Calculated properties

| formula | symmetry | case | functional | remark | result | observed |
|---|---|---|---|---|---|---|
| Fe1 In1 O3 | R-3c, rhombohedral | constrained to the InAlO3 lattice | LDA | - | magnetic moment 0.37 μB/atom | - |
| Al4 Co1 Ni1 Pt2 | Amm2, orthorhombic | (001) in-plane biaxial strain of +4.5% | BLYP | - | DOS near EF (about ±0.2 eV) 0.562 states/eV per atom | - |
| Co1 Ni1 W2 | Pmmm, orthorhombic | - | PET-OMat-S (machine-learned potential) | - | lowest zone-center optical phonon frequency (negative if imaginary) 73.55 1/cm | - |
| AlB2-type titanium diboride | P6/mmm, hexagonal | at a pressure of 8 GPa | PW91 | - | theoretical band gap 0.00 eV | TiB2 (P6/mmm) at ambient pressure: band gap 0 eV (a metal, no gap) |
| Hf1 Mo1 N4 W2 | P-3m1, trigonal | (11-20) in-plane biaxial strain of +2.4% | r2SCAN | - | DOS near EF (about ±0.2 eV) 0.362 states/eV per atom; energy relative to the unstrained structure 26.05 meV per atom; average in-plane stress (tensile positive) 16.36 GPa | - |
| RbCuTiN2 | P-4m2 | - | PBEsol | - | theoretical band gap 0.81 eV | - |
| copper iodide | P4/nmm, tetragonal | under uniaxial strain of -2% in the [110] direction | r²SCAN+rVV10 | - | energy relative to the unstrained structure -0.192 meV per atom; uniaxial normal stress (compression negative) 0.107 GPa | - |
| C5 Si4 Sn1 | Cm, monoclinic | - | PBEsol | - | theoretical band gap 0.95 eV | - |
| Co2 Fe1 Te4 | C2/m, monoclinic | at a pressure of 10 GPa | PBEsol | - | DOS near EF (about ±0.2 eV) 0.683 states/eV per atom; spin polarization near the Fermi level -0.74 %; maximum local spin moment 0.578 μ_B | - |
| Ag2 As2 Ce1 | P-3m1, trigonal | - | PW91 | doubtful | electron effective mass m* 6.48 m_e | - |
| ruthenium metal | Fm-3m, cubic | - | PBE | - | C44 250.7 GPa; Poisson's ratio (Voigt–Reuss–Hill average) 0.245; longitudinal sound velocity vl (polycrystalline) 6.844 km/s; polycrystalline transverse sound velocity 3.979 km/s; Debye temperature from elastic wave velocities 547.2 K | Ru (P63/mmc): longitudinal speed of sound 6.78 km/s (single crystal, 295 K); Ru (hcp, P63/mmc): Poisson's ratio 0.25, transverse speed of sound 3740 m/s; Ru (hexagonal, P63/mmc): Debye temperature 600 K |
| rhombohedral BTO | - | under uniaxial strain of -0.8% in the [0001] direction | PBEsol | - | energy relative to the unstrained structure 0.709 meV per atom; uniaxial normal stress (compression negative) -1.972 GPa | - |
| Cr1 Nb1 O6 Pb1 Sr1 | F-43m, cubic | - | HSE06 | - | theoretical band gap 3.21 eV | - |
| Co1 Ni1 | P6_3/mmc, hexagonal | constrained to the CoCu lattice | r2SCAN | - | DOS near EF (about ±0.2 eV) 1.047 states/eV per atom; average Fermi velocity 3.388 10⁵ m/s; spin polarization near the Fermi level -73.75 %; maximum local spin moment 1.934 μ_B | unstrained Co1 Ni1 (Fm-3m): ordered moment 1.8 μB (for Co, neutron diffraction) |
| BFO | R3c, rhombohedral | - | revTPSS | not the ground state | magnetic moment 0.66 μB/atom | BiFeO3 (perovskite): saturation moment per atom 0.01 μB (in a saturating field, 5 K, weak ferromagnetism of canted antiferromagnet, epitaxial film, SQUID magnetometry) |
| lanthanum copper oxysulfide | P4/nmm, tetragonal | +1.5% (110) biaxial strain, out-of-plane dimension fixed | PBE | - | electron effective mass m* 0.34 m_e | - |
| Ga2 La1 Pt3 | P6/mmm, hexagonal | - | WC | - | volume per atom 18.2 Å^3/atom | - |
| As1 Ga1 In1 P1 | R3m, rhombohedral | (0001) in-plane biaxial strain of +1.2% | PET-MAD-S 1.6 (machine-learned potential) | without LO-TO splitting | maximum zone-center phonon frequency (no LO-TO splitting) 319 1/cm | - |
| magnesium tantalate | P4_2/mnm, tetragonal | +3.6% axial strain along [001] at fixed cross-section | HSE06@PBE | - | theoretical band gap 4.73 eV | MgTa2O6 (P42/mnm): optical gap 4.28 eV (at an unstated temperature, from the absorption edge in transmission, on a single crystal) |
| Mg1 O6 Zn5 | P31m, trigonal | (10-10) in-plane biaxial strain of +2% | PBE | - | unit-cell edge length c 5.382 Å; density 4.928 g cm⁻³; nearest-neighbor distance averaged over all atoms 2.007 Å; shortest O–neighbor distance in the first coordination shell 1.997 Å; distance from oxygen to the furthest atom in its first coordination sphere 2.031 Å; lattice strain perpendicular to the (10-10) planes -1.967 % | - |
| mackinawite (ferrous sulfide) | P4/nmm, tetragonal | - | r²SCAN+rVV10 | - | lowest zone-center optical phonon frequency (negative if imaginary) 261.3 1/cm | - |
| C1 N1 Ti2 | P4/mmm, tetragonal | at a pressure of 8 GPa | GFN1-xTB (tight binding) | - | lowest zone-center optical phonon frequency (negative if imaginary) 234.8 1/cm | - |
| Ba2TiSnO6 | P4/mmm | -2.4% biaxial strain in the (100) plane, other dimensions held | PBE | - | energy relative to the unstrained structure 19.20 meV per atom; average in-plane stress (tensile positive) -9.958 GPa | - |
| C2 Se2 Zn1 | Pc, monoclinic | +2.4% (010) biaxial strain, out-of-plane dimension fixed | PBEsol | - | nearest-neighbor distance averaged over all atoms 1.817 Å; shortest Zn–neighbor distance in the first coordination shell 2.128 Å; distance from zinc to the furthest atom in its first coordination sphere 2.566 Å | - |
| Al2PSb | P-4m2 | -1.2% uniaxial strain along [100] | rev-vdW-DF2 | without LO-TO splitting | maximum zone-center phonon frequency (no LO-TO splitting) 380 1/cm | - |
| Ba2 O6 Ru1 Zr1 | Fm-3m, cubic | - | PBE | - | density 6.628 g cm⁻³; nearest-neighbor distance averaged over all atoms 2.211 Å; lattice parameter a 8.263 Å; mean distance between the barium site and the 12 closest atoms 2.922 Å | - |
| O6 Pb1 Sr1 Ti2 | I-42m, tetragonal | - | PBE | - | ΔEf -2.70 eV/atom | - |
| Cu2 Mg1 O3 | P4mm, tetragonal | at a pressure of 12 GPa | rev-vdW-DF2 | - | density 5.877 g cm⁻³; nearest-neighbor distance averaged over all atoms 1.955 Å; shortest Mg–neighbor distance in the first coordination shell 2.196 Å; distance from magnesium to the furthest atom in its first coordination sphere 2.203 Å; relative volume variation -24.52 % | - |
| Cd2 Se4 Te1 Zn3 | Imm2, orthorhombic | (001) in-plane biaxial strain of -1.5% | PBE | doubtful | orientationally averaged effective hole mass (harmonic average) 0.571 m_e | - |
| Ba1 O6 Sc2 Sn1 | R32, rhombohedral | - | MACE-MPA-0 (machine-learned potential) | without LO-TO splitting | maximum zone-center phonon frequency (no LO-TO splitting) 703 1/cm | - |
| Si4 Ti1 V1 | P2/c, monoclinic | under uniaxial strain of -2% in the [100] direction | r2SCAN | - | theoretical band gap 0.00 eV | - |
| Ge2 Si1 Sn1 | P6_3mc, hexagonal | (0001) in-plane biaxial strain of -1.6% | GFN1-xTB (tight binding) | - | energy relative to the unstrained structure 4.868 meV per atom; average in-plane stress (tensile positive) -1.828 GPa | - |